How well do first-principles methods describe Pd2HfIn (Fm-3m)?

Debye temperature: lab: 243 K (Heusler, ceramic, calorimetric, specific heat) | calculated: DFT (r2SCAN) 232 K
Electron-phonon coupling: lab: 0.58 (polycrystal, by McMillan's formula, inverted McMillan formula from Tc and the Debye temperature) | calculated: DFT (r2SCAN) 0.85
Band gap: lab: 0 eV (Heusler, a metal, no gap) | calculated: hybrid DFT (HSE06) 0.00 eV; OFR2 0.00 eV; optB88-vdW 0.00 eV; r2SCAN-L 0.00 eV; rVV10 0.00 eV; r2SCAN+D3(BJ)-ATM 0.00 eV; DFT (r2SCAN) 0.00 eV; LAK 0.00 eV; HISS 0.00 eV; WC 0.00 eV; r2SCAN+rVV10 0.00 eV; r2SCAN+SOC 0.00 eV; DFT (PBEsol) 0.00 eV; DFT (LDA) 0.00 eV